wurtzite ZnO (P63mc) was studied in PBE+D3(BJ), where its atomic volume equals 12.2 A^3/atom. In the lab, it shows a volume of 11.90 Å³/atom (293 K, diffraction).
Within DFT (PBE), Bi<sub>2</sub>NiAlO<sub>6</sub> (P4/mmm) is found to have an atomic volume of 11.0 A^3/atom.
Within r2SCAN+D3(BJ), WPtS<sub>4</sub> (C2/m) (under an applied pressure of 3 GPa) is found to have an atomic volume of 18.4 A^3/atom.
Within DFT (PBEsol), anatase iridium oxide is found to have an atomic volume of 12.0 A^3/atom. In experiments on IrO2 (P42/mnm), the volume is 10.68 Å³/atom (diffraction).
Within DFT (PBEsol), Sn<sub>3</sub>PbGe<sub>4</sub>Si<sub>4</sub> (Cm) (+0.5% [010] uniaxial strain) is found to have an atomic volume of 25.8 A^3/atom.
4H-SiC (P63mc) (-1% uniaxial strain along [11-20]) was studied in LAK, where its atomic volume equals 10.3 A^3/atom. When unstrained SiC (27-layer polytype, R3m) is measured, the volume is 10.34 Å³/atom (diffraction).
α-HAlO<sub>2</sub> was studied in SevenNet-0 (machine-learned potential), where its atomic volume equals 7.5 A^3/atom. Experiment gives HAlO2 (Pnma) a volume of 7.38 Å³/atom (diffraction).
Within DFT-LDA, Cd<sub>5</sub>ZnTe<sub>6</sub> (P3m1) ((11-20) biaxial strain, ε = +2.25%) is found to have an atomic volume of 32.9 A^3/atom.
Within DFT (PBEsol), Zr<sub>2</sub>VRu<sub>3</sub>Si<sub>3</sub> (Amm2) (+3% [001] uniaxial strain) is found to have an atomic volume of 15.0 A^3/atom.
SnBi2Te4 (I-4m2) was studied in DFT (PBEsol), where its atomic volume equals 34.2 A^3/atom.
Ga<sub>2</sub>AlP<sub>3</sub> (Cc) (+1.5% [001] uniaxial strain) was studied in DFT (PBEsol), where its atomic volume equals 20.4 A^3/atom.
Within DFT (PBEsol), ZnIn<sub>2</sub>Se<sub>4</sub> (zinc indium selenide) (I-4) is found to have an atomic volume of 26.3 A^3/atom. In experiments on ZnIn2Se4 (I-4), the volume is 26.60 Å³/atom (diffraction).
Within MACE-MPA-0 (machine-learned potential), Ru<sub>3</sub>Ir (Pmm2) is found to have an atomic volume of 14.0 A^3/atom.
Al3As2Sb (I-4m2) (+2% biaxial strain in the (001) plane) was studied in r2SCAN meta-GGA, where its atomic volume equals 25.5 A^3/atom.
Within DFT (PBEsol), BaHfN2 (R3m) (-1.2% biaxial strain in the (0001) plane) is found to have an atomic volume of 19.0 A^3/atom.
Zn<sub>2</sub>PCl (P3m1) ((0001) biaxial strain, ε = +2%) was studied in PBE+D3, where its atomic volume equals 22.9 A^3/atom.
Within PET-OMat-S (machine-learned potential), Co<sub>3</sub>Mn (Pm-3m) is found to have an atomic volume of 10.3 A^3/atom.
PdNi<sub>9</sub>Al<sub>2</sub> (P4/mmm) was studied in PET-OMat-S (machine-learned potential), where its atomic volume equals 11.5 A^3/atom.
NbSbBr (P-6m2) ((0001) biaxial strain, ε = -0.5%) was studied in rev-vdW-DF2, where its atomic volume equals 23.4 A^3/atom.
Mg₃SSeTe (No. 156) was studied in DFT (PBEsol), where its atomic volume equals 27.1 A^3/atom.
Within DFT (PBEsol), ordered Ge<sub>0.5</sub>Sn<sub>0.5</sub>O<sub>2</sub> (Cmmm) (+3% [010] uniaxial strain) is found to have an atomic volume of 11.1 A^3/atom.
GaAl<sub>2</sub>B<sub>2</sub>As<sub>5</sub> (Imm2) (-1% [100] uniaxial strain) was studied in DFT (PBEsol), where its atomic volume equals 18.7 A^3/atom.
CrVO4-type PVO4 (Cmcm) was studied in DFT (PBEsol), where its atomic volume equals 10.6 A^3/atom. When it is measured, the volume is 10.65 Å³/atom (diffraction).
Within AM05, ordered ZnS<sub>0.5</sub>Te<sub>0.5</sub> (R3m) is found to have an atomic volume of 23.6 A^3/atom.